First-principles data

In experiments on WB2 (P6/mmm), the volume is 8.03 Å³/atom (diffraction). According to DFT-PBEsol, rhombohedral WB2 (tungsten diboride) (#166) has a V/N of 9.4 Å³/atom.
According to optB86b-vdW, Cu-site Ni in tetragonal Cu1 Sr2 (#140) (1 of 8 replaced) (remark: doubtful: it includes the strain energy of another functional's geometry) has a substitution energy E_sub of 0.19 eV.
According to DFT-HSE06, monoclinic Ga4 Ir2 Sc3 (#12) (remark: doubtful: it includes the strain energy of another functional's geometry) has a heat of formation of -0.92 eV/atom.
According to WC, tetragonal Al2 Ca1 Rh2 (#127) (remark: doubtful: it includes the strain energy of another functional's geometry) has a heat of formation of -0.82 eV/atom.